{"formula": "orthorhombic silver sulfate", "sg": "Fddd", "xc": "GGA-PBEsol", "lattice parameter along the a axis [Å]": 5.468, "b [Å]": 11.36, "unit cell dimension c [Å]": 12.22, "crystal density [g/cc]": 5.456, "average nearest-neighbor distance [Å]": 1.720, "expt.": "a = 5.796, b = 10.224, c = 12.667 Å (diffraction, on the paper's own axes), density = 5.45 g/cm³ (orthorhombic, 302.4 K)"}